Computed values

Crystal  Space group  Theory  Result  experiment
D03 Mn₃Si  -  GGA-PBE  bulk modulus 212 GPa  -
NiCsO₃  #194  r2SCAN meta-GGA  density 4.77 g/cm³; energy above competing phases 135 meV/atom; cohesive energy 3.79 eV/atom; states at Fermi level 0.65 per eV per atom  -
MnF₃  #12  r2SCAN+U  volume 13.4 Å³/atom  MnF3 (C2/c): volume = 12.55 Å³/atom (diffraction)
Rb2AgAu  Fm-3m  r2SCAN meta-GGA  volume 36.0 Å³/atom  -
GdPt3  Pm-3m  GGA-PBE  largest atomic moment 6.94 μB; magnetisation 0.00 T; size of the spin polarisation at Fermi level 0.0 %; lead of parallel spins over the best other order -4 meV per magnetic atom  -
Ba₄O₃I₂  #72  HSE06 hybrid DFT  theoretical band gap 4.09 eV  -
SnCuY  #194  r2SCAN meta-GGA  magnetic moment 0.00 μB/atom  -
PdMnH₂  #123  r2SCAN meta-GGA  largest atomic moment 3.49 μB; magnetisation 0.00 T; size of the spin polarisation at Fermi level 0.0 %; lead of parallel spins over the best other order -100 meV per magnetic atom  -
foordite Nb₂SnO₆  -  HSE06 hybrid DFT  theoretical least direct gap 2.63 eV  -
RuGdSiH  #129  r2SCAN meta-GGA  shear modulus 69 GPa; Young's modulus 168 GPa  -
polarite (BiPbPd₂)  -  r2SCAN meta-GGA  formation energy -0.28 eV/atom  -
CsLiSiF6  P3m1  r2SCAN0  theoretical band gap 10.89 eV  -
InSb  #129  r2SCAN meta-GGA  magnetic moment 0.00 μB/atom  -
NaOsO3  R-3c  r2SCAN, from the elastic constants  longitudinal sound speed of a polycrystal 6.14 km/s; shear sound speed of a polycrystal 3.31 km/s; Debye temperature from the elastic constants 491 K  NaOsO3 (Pnma): Debye temperature = 462 K (from the low-temperature heat capacity, on a compressed powder)
Na3Ni5O10Br2  Cm  r2SCAN+rVV10  magnetic moment 0.00 μB/atom  -
RuSr₂H₄  #63  r2SCANh  magnetic moment 0.00 μB/atom  -